At the hybrid DFT (HSE06) level, BaP3 in C2/m shows a calculated band gap Eg of 1.21 eV.
At the DFT (r2SCAN) level, Sr4OSe3 in R-3m (remark: without LO-TO splitting) shows a highest-frequency Γ mode without LO–TO splitting of 306 1/cm.
According to hybrid DFT (HSE06), GaHg2CuTeSe2S in P1 has an electron effective mass of 0.06 m0.
At the DFT-LDA level, Mo3V3Si2 in R32 shows an enthalpy of formation of -0.53 eV per atom.
At the r2SCAN+SOC level, InCu2Ba2 in Immm (in the Ba2Ag2In lattice) shows a density of electronic states g(E) within roughly 0.2 eV on either side of the Fermi level of 0.717 states/eV per atom.
At the LAK level, NaCa2InCl6 in R3 (remark: doubtful: it includes the strain energy of another functional's geometry) shows an enthalpy of formation of -2.34 eV per atom.
At the DFT-LDA level, La2PtCu in Amm2 (-3.6% biaxial strain in the (100) plane) shows a density of electronic states g(E) within roughly 0.2 eV on either side of the Fermi level of 0.903 states/eV per atom and an avg. Fermi velocity vF of 3.914 10⁵ m/s.
According to PBEsol+D3(BJ), AlCs2Br5 in P4/mmm has a calculated band gap Eg of 2.36 eV.
According to DFT-LDA, silver fluoride in P63/mmc (ε_biax = +1.2% in the (0001) plane) (remark: doubtful: it relaxed to a cell whose proportions differ from the given one's by over 8%) has an average volume per atom of 12.9 Å³/atom. As measured, unstrained AgF (Fm-3m) has a volume of 14.89 Å³/atom (diffraction).
According to SevenNet-l3i5 (machine-learned potential), SnPb4S4Se in R3m has an enthalpy of formation of -0.52 eV per atom.
At the DFT (PBEsol) level, Zn4CaSe4Te in Imm2 (shear strain of +1.5% between the [100] and [010] directions) (remark: doubtful) shows a ⟨ε∞⟩ of 7.077 and a long-wavelength refractive index n∞ averaged over polarisation directions of 2.660.
At the hybrid DFT (HSE06) level, Pb3Mn4Ba2Ge in Amm2 (remark: not the ground state) shows an average volume per atom of 27.9 Å³/atom.
According to vdW-DF-cx, AlCaF6 in Fm-3m (ε = +1.5% along [111], all other strain components zero) has a calculated band gap Eg of 0.00 eV.
At the DFT (r2SCAN) level, Nb2SrBa3O9 in P-3m1 (ε_biax = +1.2% in the (0001) plane) shows a perpendicular strain ε⊥ along the (0001) normal of -1.472 %.
According to PET-OMAD-S (machine-learned potential), half-Heusler HfIrBi in F-43m has a Hill shear modulus of 41.58 GPa, a modulus of elasticity (Hill average) of 112.5 GPa, a C11 of 182.3 GPa, a C12 of 99.98 GPa, a C44 of 41.86 GPa and a Poisson's ratio (Voigt–Reuss–Hill average) of 0.353.
At the DFT (r2SCAN) level, Ba2N2Cl in C2/c shows an enthalpy of formation of -1.44 eV per atom.
At the r2SCAN+rVV10 level, GaPtF6 in C2/m shows a lowest zone-centre optic mode frequency (negative when imaginary) of 75.96 1/cm.
According to MACE-MPA-0 (machine-learned potential), Ga2PSb in R3m (ε_biax = -2.4% in the (0001) plane) has a lowest zone-centre optic mode frequency (negative when imaginary) of 37.20 1/cm.
According to r2SCAN+D3(BJ)-ATM, scandium tantalate in C2/c has a ⟨ε∞⟩ of 4.878 and a long-wavelength refractive index n∞ averaged over polarisation directions of 2.209.
At the DFT (r2SCAN) level, CuPd2Mn in Fm-3m shows an average volume per atom of 14.0 Å³/atom.
According to rVV10, TaZrTiSe6 in P3m1 (ε_biax = +0.75% in the (0001) plane) (remark: without LO-TO splitting) has a highest-frequency Γ mode without LO–TO splitting of 272 1/cm.
At the DFT (r2SCAN) level, Ca4PdPtAu2P4 in Imm2 shows a highest phonon frequency at q = 0 for the cell used in the calculation of 360.3 1/cm and an alloy formation enthalpy from the P-6m2 parent compounds Ca2PdAuP2 and Ca2PtAuP2 of -1.652 meV per atom.
At the optB88-vdW level, lead(IV) sulfide in Pnnm (remark: without LO-TO splitting) shows a highest-frequency Γ mode without LO–TO splitting of 454 1/cm.
At the DFT (r2SCAN) level, Zr2Nb2CN3 in Cmmm shows a density of electronic states g(E) within roughly 0.2 eV on either side of the Fermi level of 0.322 states/eV per atom.
According to hybrid DFT (HSE06), monoclinic Cu2SiS3 (uniaxial [001] strain of +1.2%) has a calculated Eg^dir of 2.419 eV, an elastic strain energy of 0.823 meV per atom and a uniaxial tensile stress (negative in compression) of 1.245 GPa. When unstrained Cu2SiS3 (Cc) is measured, the band gap is 2.56 eV (powder).
At the DFT (PBEsol) level, antiperovskite La3InO in Pm-3m (remark: without LO-TO splitting) shows a highest-frequency Γ mode without LO–TO splitting of 356 1/cm.
According to DFT (PBEsol), In3AlZn2O8 in R-3m has a ⟨ε∞⟩ of 4.452, a long-wavelength refractive index n∞ averaged over polarisation directions of 2.110 and an extraordinary minus ordinary refractive index of -0.015.
At the DSH level, SiBiSe3 in P-31m shows a calculated band gap Eg of 1.26 eV.
At the DFT (PBEsol) level, Cd2Au4YLa5 in I4mm shows a C33 of 78.88 GPa, a C44 of 21.01 GPa, a Poisson's ratio (Voigt–Reuss–Hill average) of 0.374, a polycrystalline longitudinal sound velocity of 3.092 km/s, a polycrystalline shear wave velocity of 1.387 km/s and a θD^el of 157.0 K.
According to DFT (PBEsol), Cu2TaMg in Pmmm has a bulk resistivity at room temperature of 15.4 micro-ohm cm.
At the DFT (PBEsol) level, AlGaHgTe3Se in P1 shows an average volume per atom of 30.0 Å³/atom.
According to mBEEF, AlPtRuMn in F-43m has an enthalpy of formation of -0.78 eV per atom.